We ran r²SCAN on Ti2MoCu (space group #225) and found that its enthalpy of formation is -0.1 eV per atom. We ran Meep, on r2SCAN on ScPb (space group #141) and found that its ER of the wire-grid polarizer (WGP) at 365 nm is 28.5 dB and its transmission of the wire grid at 365 nm is 68 %. When BiSc3S6 (space group #11) is calculated with r2SCAN+rVV10, the total magnetic moment per atom is 0.0 μB/atom. We ran r²SCAN on LaTiN2 (space group P4/nmm) and found that its calculated E_gap is 0.0 eV. When Mn3TeO6 (space group R-3) is calculated with HSE, the ω_max(Γ) in HSE06 without LO-TO splitting is 736 cm⁻¹, the HSE06 IIR of the most intense line is 1671 km/mol per formula unit, the HSE06 total integrated infrared absorption intensity per unit volume is 51.69 km/mol per Å³, the HSE06-calculated ratio of the strongest infrared line's strength to the summed strength of all lines is 27 % and the strongest IR-active phonon frequency from the HSE06 hybrid functional is 392 cm⁻¹. We ran r2SCAN+DMFT at 600 K with a fixed double counting on TiMn2Ga5 (space group #139) and found that its change in resistivity ρ on lowering the assumed scattering rate from Γ to Γ/10 is 3 %, its thermoelectric power factor S²σ of the paramagnetic phase at 600 K from DMFT is 0.0 μW/(cm K²) and its DMFT electronic thermal conductivity κe at 600 K is 8.22 W/(m·K). We ran r2SCAN, without spin-orbit coupling, at 300 K on CaTb2S4 (space group #122) and found that its m*_DOS,e is 0.62 m₀ and its DOS effective mass md* for holes is 3.00 m₀. We ran r²SCAN on the (331) surface of Heusler Fe2TiSn (space group Fm-3m) and found that its work function Φ is 4.1 eV. When monoclinic Ga2S3 (space group #9) is calculated with r²SCAN, the mean atomic volume is 22 Å3/atom. When it is measured, the volume is 21.34 Å³/atom (294 K, diffraction). When 1T-ZrSe2 (space group #164) is calculated with a photodiode's simulation (drift-diffusion, with HSE06's gap and AMSET on r2SCAN's bands) (remark: for evenly absorbed light, since the calculation absorbs none), the photodetector bandwidth is 1.68 GHz and the photocurrent density at saturation is 858.5 A/cm². We ran the Bethe-Salpeter equation for an X-ray absorption spectrum (on r2SCAN's bands) on dolomite-type MgSn(BO3)2 and found that its BSE absorption cross-section at the first O K-edge peak is 1.05 Mb. When Y4PtGa3 (space group #44) is calculated with anisotropic Eliashberg theory in r2SCAN, the Tc within anisotropic Migdal-Eliashberg theory at the r2SCAN level is 0.3 K. We ran r²SCAN on Zr3GeO8 (space group #121) and found that its bulk modulus is 218 GPa. When famatinite Cu3SbS4 (space group #121) is calculated with r²SCAN, the total magnetic moment per atom is 0.0 μB/atom. When SrP2 (space group #14) is calculated with HSE, the calculated smallest valence-to-conduction band separation at the same k-point is 1.64 eV. Experiment gives it a smallest direct gap of 1.5 eV (UV-vis spectroscopy). When Li2PbGeO4 (space group #121) is calculated with r²SCAN, the enthalpy of formation is -1.9 eV per atom. When the LaAsP4(110) surface (space group #11) is calculated with r²SCAN, the specific surface energy is 0.7 J/m2. When V2InC (space group #194) is calculated with r2SCAN, from the Fermi surface, the mean plasma frequency is 3.63 eV. We ran HSE on ordered Cd0.5Zn0.5Se (space group #115) and found that its calculated smallest valence-to-conduction band separation at the same k-point is 1.84 eV. Measurements on Cd0.5Zn0.5Se (alloy, F-43m) find a band gap of 2.1 eV (experimental value quoted from Adachi's 2009 compilation). When La4GeTe3 (space group #65) is calculated with r²SCAN, the mean atomic volume is 34 Å3/atom. When Li2HgSiSe4 (space group #121) is calculated with HSE, the calculated smallest valence-to-conduction band separation at the same k-point is 2.27 eV. We ran r2SCAN+rVV10 on Cu2CdSiTeSe3 (space group #8) and found that its phononic thermal conductivity κph parallel to the crystallographic a axis at 300 K from the BTE at the r2SCAN level is 3.49 W/(m·K), its phonon thermal conductivity along b at 300 K from r²SCAN Boltzmann transport calculations is 3.39 W/(m·K), its lattice thermal conductivity along [001] at 300 K obtained by solving the BTE with r2SCAN force constants is 3.08 W/(m·K), its r2SCAN BTE mean free path Λ50 at 50% thermal conductivity accumulation at 300 K is 137.8 nm, its direction-averaged phonon thermal conductivity of the isotopically pure crystal at 300 K from the Boltzmann transport equation with r2SCAN is 3.29 W/(m·K) and its Γ_4ph/Γ_total of heat-carrying phonons at 300 K (r2SCAN, BTE) is 15.7 %. When Ag2MgMnO4 (space group #10) is calculated with r²SCAN (remark: without scattering by spins), the phononic thermal conductivity κph parallel to the crystallographic a axis at 300 K from the BTE at the r2SCAN level is 15.64 W/(m·K), the phonon thermal conductivity along b at 300 K from r²SCAN Boltzmann transport calculations is 28.40 W/(m·K), the lattice thermal conductivity along [001] at 300 K obtained by solving the BTE with r2SCAN force constants is 29.71 W/(m·K), the direction-averaged phonon thermal conductivity of the isotopically pure crystal at 300 K from the Boltzmann transport equation with r2SCAN is 25.54 W/(m·K) and the largest eigenvalue of κ_lat (r2SCAN, phonon BTE, T = 300 K) is 30.97 W/(m·K). When Ca2MgIrO6 (space group P21/c) is calculated with r²SCAN, the r2SCAN BTE mean free path Λ50 at 50% thermal conductivity accumulation at 300 K is 34.2 nm, the Γ_4ph/Γ_total of heat-carrying phonons at 300 K (r2SCAN, BTE) is 6.3 % and the κL/κL,bulk for a grain size of 50 nm (r2SCAN, 300 K) is 58.6 %.